Simulation summary

According to rev-vdW-DF2, tetragonal Ga₂AlBN₄ (space group P4̄2m, #111) has a formation energy per atom of -0.83 eV/atom.
At the DFT (r2SCAN) level, hexagonal TaV₂N₃ (space group P6̄m2, #187) shows a formation energy per atom of -1.29 eV/atom.
At the PET-MAD-S 1.6 (machine-learned potential) level, hexagonal Zr₂MoN (space group P6₃/mmc, #194) shows a formation energy per atom of -0.76 eV/atom.
At the PBE+D3(BJ) level, LaAlGe (space group I41md) shows a formation energy per atom of -0.74 eV/atom.
At the DFT (PBEsol) level, cubic Sc₃ZnC (space group Pm3̄m, #221) shows a formation energy per atom of -0.43 eV/atom.
At the PET-OMAD-S (machine-learned potential) level, chalcopyrite AgAlTe₂ shows a formation energy per atom of -0.28 eV/atom.
According to DFT-LDA, antiperovskite Ti₃InC (space group Pm3̄m, #221) has a formation energy per atom of -0.65 eV/atom.
At the AM05 level, tetragonal Ti₂NbCN₂ (space group I4mm, #107) (remark: doubtful: it includes the strain energy of another functional's geometry) shows a formation energy per atom of -1.51 eV/atom.
According to DFT (PBEsol), tetragonal AlB₂N₂P (space group I4̄m2, #119) has a formation energy per atom of -0.68 eV/atom.
According to DFT (PBE), trigonal InBSbP (space group P3m1, #156) has a formation energy per atom of -0.02 eV/atom.
According to SevenNet-0 (machine-learned potential), AuBaAs (space group P-6m2) has a formation energy per atom of -0.96 eV/atom.
When CrSi2 (P6422) is measured, the formation enthalpy is -77.4 kJ/mol (298.15 K). At the DFT (PBEsol) level, C40 CrSi₂ shows a formation energy per atom of -0.47 eV/atom.
According to DFT (PBE), tetragonal TiRhCuAl (space group P4mm, #99) has a formation energy per atom of -0.55 eV/atom.
At the DFT (PBE) level, hexagonal MoSiC₂ (space group P6₃mc, #186) (remark: doubtful: it includes the strain energy of another functional's geometry) shows a formation energy per atom of 0.25 eV/atom.
At the r²SCAN+D4 level, tetragonal LiCdPS₄ (space group I4̄, #82) (remark: doubtful: it includes the strain energy of another functional's geometry) shows a formation energy per atom of -0.80 eV/atom.
At the DFT-LDA level, cubic LuHgSn (space group F4̄3m, #216) shows a formation energy per atom of -0.33 eV/atom.
At the rSCAN level, trigonal BeZnS₂ (space group P3m1, #156) shows a formation energy per atom of -1.08 eV/atom.
According to PET-OMAD-S (machine-learned potential), InGaAlP3 (space group P3m1) has a formation energy per atom of -0.37 eV/atom.
When PtCu3 (Pm-3m) is measured, the formation enthalpy is -43.19 kJ/mol (powder, direct synthesis calorimetry). According to DFT-LDA, orthorhombic PtCu₃ (space group Pmmm, #47) has a formation energy per atom of -0.08 eV/atom.
At the MACE-MPA-0 (machine-learned potential) level, AgZnN (space group F-43m) shows a formation energy per atom of 0.73 eV/atom.
According to LAK, A15 V₃Pt (space group Pm3̄n, #223) (remark: doubtful: it includes the strain energy of another functional's geometry) has a formation energy per atom of -0.49 eV/atom.
According to DFT (PBEsol), NiRuAl (space group P3m1) has a formation energy per atom of -0.16 eV/atom.
According to DFT (r2SCAN), tetragonal TiTa₂NbGe₄ (space group I4̄m2, #119) has a formation energy per atom of -0.15 eV/atom.
At the DFT-LDA level, tetragonal In₂AlPAs₂ (space group I4̄m2, #119) shows a formation energy per atom of -0.29 eV/atom.
According to DFT (PBEsol), hexagonal ordered Hf₀.₇₅Ti₀.₂₅B₂ (space group P6/mmm, #191) has a formation energy per atom of -1.09 eV/atom.
At the DFT (PBEsol) level, trigonal TaSiN₂ (space group P3m1, #156) shows a formation energy per atom of -0.83 eV/atom.
At the DFT-LDA level, Heusler HfPd₂Al shows a formation energy per atom of -0.86 eV/atom.
According to DFT (PBEsol), monoclinic Cu₃AlIn₂O₆ (space group C2/m, #12) has a formation energy per atom of -1.48 eV/atom.
At the DFT (r2SCAN) level, TiZrN2 (space group P-6m2) shows a formation energy per atom of -1.80 eV/atom.
According to DFT (r2SCAN), cubic WIrGe₂ (space group Fm3̄m, #225) has a formation energy per atom of 0.25 eV/atom.
At the DFT-LDA level, TiAl3-type NbGa₃ shows a formation energy per atom of -0.36 eV/atom.
Measurements on AuAl2 (Fm-3m) find a formation enthalpy of -30.2 kcal/mol (298 K). At the DFT (PBEsol) level, purple gold (AuAl₂) shows a formation energy per atom of -0.45 eV/atom.